DFT results

| crystal | space group | system | method | remark | result | measured |
|---|---|---|---|---|---|---|
| SnPt₂O₆ | - | neutral vacant O site (next to 1 Pt and 2 Sn) in a sheet, 27-atom cell | hybrid DFT (HSE06) | - | calculated largest energy gap near the Fermi level 2.472 eV; calculated ε(lowest unoccupied) − ε(highest occupied) 2.472 eV | - |
| MgBi₂O₆ | P4₂/mnm | As replacing Bi, 1 in 8 | B3LYP+SOC | - | calculated largest energy gap near the Fermi level 1.253 eV; calculated ε(lowest unoccupied) − ε(highest occupied) 1.253 eV | undoped MgBi2O6 (P42/mnm): band gap 1.8 eV (powder, optical band gap) |
| Li₂PbGeCl₆ | R3 | Ga replacing Ge, 1 in 4 | r²SCANh | doubtful | calculated largest energy gap near the Fermi level 1.877 eV | - |
| InGa₄As₄Sb | Imm2 | - | DFT (r2SCAN) | - | calculated largest energy gap near the Fermi level 0.294 eV; calculated ε(lowest unoccupied) − ε(highest occupied) 0.294 eV | - |